According to DFT (PBEsol), Na2Mg(CO3)2 in R-3 has a ΔE<sub>f</sub> of -1.9 eV atom⁻¹.
According to DFT (PBE), SrTa2O6 in Pnma has a ΔE<sub>f</sub> of -3.0 eV atom⁻¹.
At the G₀W₀@PBE level, orthorhombic perovskite SrHfO<sub>3</sub> in Pnma, orthorhombic (single point on the r2SCAN geometry) shows a theoretical E<sub>gap</sub> of 6.2 eV. Measurements on SrHfO3 (Pnma) find a band gap of 6.1 eV (film, spectroscopic ellipsometry).
According to revPBE+D3, K2Mo3O10 in C2/c has a theoretical lowest direct bandgap of 3.34 eV.
According to r2SCAN+rVV10, hauerite (MnS2) in Pa-3 has an energy of cohesion of 3.94 eV atom⁻¹.
At the rVV10 level, Ba2TiO4 in P21/c shows a mean atomic volume of 18 A^3/atom. In experiments on it, the volume is 17.65 Å³/atom (diffraction).
According to r2SCAN+D3, L21 Co<sub>2</sub>TiAl has a unit-cell parameter a of 5.786 angstrom. Experimentally, it has a = 5.847 Å (L2_1 (Heusler)).
According to r2SCAN+D3, BaV<sub>2</sub>O<sub>6</sub>·H<sub>2</sub>O in P2<sub>1</sub>2<sub>1</sub>2<sub>1</sub>, orthorhombic has a bulk modulus B of 35 GPa.
According to r2SCAN+rVV10, harmonic, zinc-blende InP in F-43m (remark: without LO-TO splitting) has an ω<sub>max</sub>(Γ) of 300 cm⁻¹. In the lab, it shows a highest zone-centre phonon of 304 cm⁻¹ (at room temperature, by Raman scattering, on a single crystal).
At the hybrid DFT (HSE06) level, B2 HfRu shows a unit-cell parameter a of 3.230 angstrom. In the lab, it shows a = 3.233 Å (diffraction).
According to B3LYP, MAX-phase Ti<sub>2</sub>GeC has a G (polycrystalline average) of 100 GPa, an E<sub>iso</sub> of 247 GPa, an isotropic Poisson's ratio of 0.233, a C<sub>11</sub> of 278 GPa, a C<sub>12</sub> of 89.9 GPa and a C<sub>13</sub> of 91.6 GPa.
At the r2SCAN0 level, BaSnS<sub>2</sub> in P2<sub>1</sub>/c, monoclinic (cell and ions relaxed in r2SCAN+rVV10) shows a theoretical lowest direct bandgap of 3.39 eV. When it is measured, the band gap is 2.4 eV (monoclinic).
At the r2SCAN0 level, 211 MAX phase Ti<sub>2</sub>AlC (remark: the same as without the splitting, since it is a metal in r²SCAN0) shows a highest Γ-point phonon frequency including LO-TO splitting of 671 cm⁻¹.
According to CAM-B3LYP, δ-Y<sub>2</sub>S<sub>3</sub> in P2<sub>1</sub>/m, monoclinic (single point on the r2SCAN geometry) has a theoretical lowest direct bandgap of 5.21 eV. When it is measured, the band gap is 2.58 eV (monoclinic).
At the rVV10 level, magnetite (Fe<sub>3</sub>O<sub>4</sub>) shows a ΔE<sub>f</sub> of -1.4 eV atom⁻¹. As measured, it has a formation enthalpy of -1118.4 kJ/mol.
According to revPBE+D3, Nb2CAs MAX phase in P63/mmc (remark: the same as without the splitting, since it is a metal in revPBE+D3) has a highest Γ-point phonon frequency including LO-TO splitting of 644 cm⁻¹.
At the AM05 level, Ca2N in R-3m shows a ΔE<sub>f</sub> of -0.8 eV atom⁻¹.
According to HSE06+D3, spinel ZnCr<sub>2</sub>Se<sub>4</sub> (remark: D3 may have made this false) has a magnetization M of 0.9 μ_B/atom. Experiment gives ZnCr2Se4 (Fd-3m) a saturation moment per atom of 0.82 μB (spinel, in a saturating field, 5 K, magnetometry).
At the hybrid DFT (HSE06) level, Ca<sub>4</sub>GdO(BO<sub>3</sub>)<sub>3</sub> in Cm, monoclinic (r2SCAN+D3 geometry) (remark: on the structure from r²SCAN+D3) shows an electronic contribution to the dielectric constant of 2.92.
At the AM05 level, Tl<sub>2</sub>SnS<sub>3</sub> in C2/m, monoclinic shows a theoretical lowest direct bandgap of 0.88 eV. Experimentally, Tl2SnS3 (C2/m) has a band gap of 1.44 eV (monoclinic).
At the PBE+U level, NiCr<sub>2</sub>O<sub>4</sub> in Fd-3m, cubic shows a G (polycrystalline average) of 58.6 GPa, an E<sub>iso</sub> of 158 GPa and an isotropic Poisson's ratio of 0.346.
According to HSEsol, monoclinic ZrO<sub>2</sub> has a C<sub>33</sub> of 268 GPa, a C<sub>44</sub> of 96.9 GPa and a C<sub>66</sub> of 141 GPa.
According to RPBE, IrSi<sub>3</sub> in P6<sub>3</sub>mc, hexagonal has a ΔE<sub>f</sub> of 0.1 eV atom⁻¹.
According to revPBE+D3, spinel Tm<sub>2</sub>CdS<sub>4</sub> has a mean atomic volume of 24 A^3/atom.
At the optB86b-vdW level, Cs<sub>2</sub>W<sub>3</sub>O<sub>9</sub>(TeO<sub>3</sub>) in P6<sub>3</sub>, hexagonal shows a C<sub>33</sub> of 53.6 GPa, a C<sub>44</sub> of 22.7 GPa and a C<sub>66</sub> of 49.9 GPa.
At the revPBE level, inverse spinel CoGa<sub>2</sub>O<sub>4</sub> in Imma, orthorhombic shows a ΔE<sub>f</sub> of -1.3 eV atom⁻¹.
According to r2SCAN+D4, L12 TaRh3 in Pm-3m has a ΔE<sub>f</sub> of -0.6 eV atom⁻¹.
According to vdW-DF-cx, vacancy-ordered double perovskite Cs2TeBr6 in Fm-3m has a mean atomic volume of 36 A^3/atom. Measurements on it find a volume of 35.71 Å³/atom (diffraction).
According to RPBE, CrB-type NbB in Cmcm has a unit-cell parameter a of 3.319 angstrom, a b lattice parameter of 8.797 angstrom and a c of 3.186 angstrom. Measurements on it find a = 3.297, b = 8.722, c = 3.165 Å (on the paper's own axes).
According to HSE06+D3, C40 CrSi<sub>2</sub> in P6<sub>2</sub>22, hexagonal has a ΔE<sub>f</sub> of -0.3 eV atom⁻¹. In experiments on CrSi2 (P6222), the formation enthalpy is -80 kJ/mol (298 K).
At the PBE+D3 level, NaYbP<sub>2</sub>S<sub>6</sub> in P-1, triclinic shows an Yb spin moment of 0.53 μB.
At the DFT (PBEsol) level, Bi12TiO20 in I23 shows a C<sub>33</sub> of 124 GPa, a C<sub>44</sub> of 25.3 GPa and a C<sub>66</sub> of 25.3 GPa. Experiment gives Bi12TiO20 (I23) a C44 of 24 GPa (295 K).